First-principles data

With GGA-PBEsol, we obtain for orthorhombic Mg2CdZnO4 [Cmmm] a volume of 10.5 Å^3/atom. Calculations on trigonal BaLuP2O8 [P-3m1] with GGA-PBEsol yield a computed E_g of 0.00 eV. With PET-MAD-S 1.6 (machine-learned potential), we obtain for orthorhombic ordered Mg0.5Zn0.5Se [Aem2] a G_VRH of 22.76 GPa, an E_VRH of 59.84 GPa, a max. Γ phonon freq. (computed cell) of 310.2 1/cm, a configurational energy (I-42d ordering taken as zero) of -0.160 meV per atom, a ν_VRH of 0.314 and a longitudinal sound velocity v_l (polycrystalline) of 4.475 km/s. Calculations on cubic MoCoSi [F-43m] with revTPSS (remark: doubtful: it includes the strain energy of another functional's geometry) yield an energy difference ΔE with respect to the Pnma phase of 385.0 meV per atom. With r2SCAN+rVV10, we obtain for rhombohedral Cr2SSe2 [R-3m] a highest spin moment of any atom of 3.146 μ_B. Calculations on cubic NbRhCo4 [F-43m] (parallel magnetic moments) with AM05 yield a volume of 11.9 Å^3/atom. Calculations on anti-CdCl2-type Y2C with r2SCAN meta-GGA yield a lattice parameter a of 3.620 Å, a unit-cell parameter c of 18.36 Å, a ρ_calc of 4.537 g/cm³, an average nearest-neighbour interatomic distance of 2.487 Å, a minimum first-shell coordination distance d_min of C of 2.487 Å and a maximum first-shell bond length around carbon of 2.487 Å. Measurements on it find a = 3.617, c = 17.96 Å (anti-CdCl2 type). With SCAN, we obtain for tetragonal Ru2CoNiAl4 [P4/mmm] (P4/mmm ordering, 33% unlike pairs) an average DOS within approximately ±0.4 eV of the Fermi level of 0.485 states/eV per atom. Calculations on Ba4Sr3MgGe4 [Pm] (+0.75% biaxial strain in the (001) plane) with HSE06 hybrid DFT yield a computed E_g of 0.50 eV. With HLE17, we obtain for YBr3 [Pmmn] a computed E_g of 3.59 eV. With r2SCAN meta-GGA, we obtain for Ag2GeS3 [Cc] (remark: doubtful: it includes the strain energy of another functional's geometry) a ΔH_f of -0.29 eV atom⁻¹. When Ag2GeS3 (Cmc21) is measured, the formation enthalpy is -198 kJ/mol (298 K, EMF). With optB86b-vdW, we obtain for wurtzite InP [P63mc] (shear strain of +2.25% between the [0001] and [1-100] directions) an average electron effective mass of 0.05 m_0. In experiments on InP (P63mc), the electron mass is 0.078 m_e (nanostructure, along c, magneto-photoluminescence up to 29 T). Calculations on Pb6IrO [P-31m] with DFT-LDA yield a volume of 25.3 Å^3/atom. Calculations on C13H10N4Te5 [C2] with rVV10 (remark: doubtful) yield an average electron effective mass of 3.55 m_0. With HSE06 hybrid DFT, we obtain for monoclinic ordered Y2Se0.5Te2.5 [C2/m] (-2.4% (010) biaxial strain) a strain energy of 9.143 meV per atom and a mean in-plane stress σ_∥ (positive = tensile) of -1.857 GPa. With r2SCAN meta-GGA, we obtain for orthorhombic VCr2MgB4 [Pmmm] a Debye temperature (elastic) of 926.6 K.